DFT results

Formula & Space group & System & Theory & Relative coherence contribution to the lattice thermal conductivity at 300 K (BTE, machine-learned potential) [%] & Fractional four-phonon scattering rate Γ4/Γ_tot of heat-carrying phonons at 300 K from the Boltzmann transport equation (BTE) using an ML interatomic potential [%] & Λ50 at 300 K (phonon BTE, MLIP) [nm] & MLIP lattice thermal conductivity in the a direction at 300 K from the phonon BTE [W m-1 K-1] & Phononic thermal conductivity κph parallel to the crystallographic b axis at 300 K from the BTE with a machine learning potential (MLP) [W m-1 K-1] & c-axis lattice thermal conductivity at 300 K from the Boltzmann transport equation with a machine-learned potential [W m-1 K-1] & experimental value \\
\hline
Al3AsTe3 & Amm2 & temperature: 300 & Boltzmann equation in PET-MAD, on a structure that the potential relaxed and DFT didn't & 1.00 & 11.0 & 28.9 & 7.48 & 3.25 & 2.34 & - \\
Ca2BiScGe2O9 & P2_1/c & temperature: 300 & Boltzmann equation in PET-MAD, on a structure that the potential relaxed and DFT didn't & 54.34 & 11.9 & 5.6 & 1.21 & 1.22 & 1.22 & - \\
RbAlO2 & Pbca & temperature: 300 & Boltzmann equation in PET-MAD, on a structure that the potential relaxed and DFT didn't & 55.33 & 15.6 & 1.4 & 1.77 & 2.06 & 1.95 & - \\
Cs5KTi2O7 & P21 & temperature: 300 & Boltzmann equation in PET-MAD, on a structure that the potential relaxed and DFT didn't & 51.44 & 17.7 & 5.6 & 0.47 & 0.50 & 0.42 & - \\
ZnNi3O4 & Pm-3m & temperature: 300 & Boltzmann equation in PET-OMat, on a structure that the potential relaxed and DFT didn't & 2.05 & 10.0 & 289.4 & 23.10 & 23.10 & 23.10 & - \\
AgP2 & P2_1/c & temperature: 300 & Boltzmann equation in PET-MAD, on a structure that the potential relaxed and DFT didn't & 26.00 & 15.0 & 3.5 & 0.45 & 0.69 & 1.00 & - \\
Rb3TlRe4Se10 & R3 & temperature: 300 & Boltzmann equation in PET-MAD, on a structure that the potential relaxed and DFT didn't & 57.00 & 10.0 & 19.4 & 0.23 & 0.23 & 0.23 & - \\
CdInPS & R3m & temperature: 300 & Boltzmann equation in PET-MAD, on a structure that the potential relaxed and DFT didn't & 0.41 & 24.3 & 206.2 & 17.26 & 17.26 & 16.39 & - \\
AgFeO2 & R-3m & temperature: 300 & Boltzmann equation in PET-OMat, on a structure that the potential relaxed and DFT didn't & 0.71 & 16.2 & 51.4 & 17.06 & 17.06 & 25.99 & - \\
Au3InGa2O6 & P6_3/mcm & temperature: 300, grain: 50 & Boltzmann equation in PET-MAD, on a structure that the potential relaxed and DFT didn't & 2.48 & 9.1 & 96.9 & 11.54 & 11.54 & 20.72 & - \\
CuScS2 & P3m1 & temperature: 300 & Boltzmann equation in PET-MAD, on a structure that the potential relaxed and DFT didn't & 3.23 & 11.0 & 46.7 & 4.77 & 4.77 & 3.71 & - \\
KBaCdGaTe4 & C2/c & temperature: 300 & Boltzmann equation in PET-MAD, on a structure that the potential relaxed and DFT didn't & 41.98 & 13.4 & 17.9 & 0.34 & 0.37 & 0.29 & - \\
Ru2TaAl & Fm-3m & temperature: 300 & Boltzmann equation in PET-MAD, on a structure that the potential relaxed and DFT didn't & 0.47 & 4.5 & 68.1 & 23.12 & 23.12 & 23.12 & thermal conductivity 6.7 W/(m K) (polycrystal, 295 K, measured total) \\
GdInO3 & R-3 & temperature: 300 & Boltzmann equation in PET-OMat, on a structure that the potential relaxed and DFT didn't & 5.07 & 3.7 & 67.6 & 7.14 & 7.14 & 6.47 & - \\
Cs2ZrO3 & Cmcm & temperature: 300 & Boltzmann equation in PET-MAD, on a structure that the potential relaxed and DFT didn't & 12.20 & 19.2 & 3.6 & 0.77 & 0.92 & 3.22 & - \\
TiNiGe & F-43m & temperature: 300 & Boltzmann equation in PET-MAD, on a structure that the potential relaxed and DFT didn't & 0.27 & 3.8 & 41.3 & 24.73 & 24.73 & 24.73 & - \\